First-principles data

Calculations on intermetallic LuZnAl [Imma] with PET-OMAD-S (machine-learned potential) yield an enthalpy of formation of -0.46 eV per atom. With HSE06 hybrid DFT, we obtain for CuSbS [Pnma] a calculated Eg of 0.72 eV. Calculations on wurtzite beryllium oxide (under uniaxial strain of +2% in the [1-100] direction) with Tersoff (force field) yield a V/N of 7.5 A^3/atom. As measured, unstrained BeO (P63mc) has a volume of 6.90 Å³/atom (diffraction). With MACE-MPA-0 (machine-learned potential), we obtain for ZnHfS3 (zinc hafnium sulfide) [R-3c] a Hill-averaged shear modulus GH of 32.57 GPa, an aggregate Young's modulus Y (VRH) of 86.60 GPa, an elastic stiffness coefficient c11 of 150.7 GPa, an elastic stiffness coefficient c12 of 79.99 GPa, an elastic stiffness coefficient c13 of 57.67 GPa and an elastic stiffness coefficient c33 of 98.36 GPa. With r2SCAN+rVV10, we obtain for TaGaSeCl4 [C2] (under uniaxial strain of -1% in the [100] direction) a longest Cl–X distance (X = first-shell neighbor) of 2.361 Å and an average lateral strain of 0.330 %. With mBJ, we obtain for MgGa2PbN4 [Pmm2] a me* of 0.20 m0. Calculations on intermetallic Ta7Mo [Cmmm] (ε_biax = -0.8% in the (010) plane) with DFT (PBEsol) yield a lowest Γ-point phonon frequency excluding acoustic modes (imaginary reported as negative) of 98.46 cm-1. Calculations on Sn5SiAs6 [Cm] with DFT-LDA (remark: doubtful: it includes the strain energy of another functional's geometry) yield an enthalpy of formation of -0.02 eV per atom.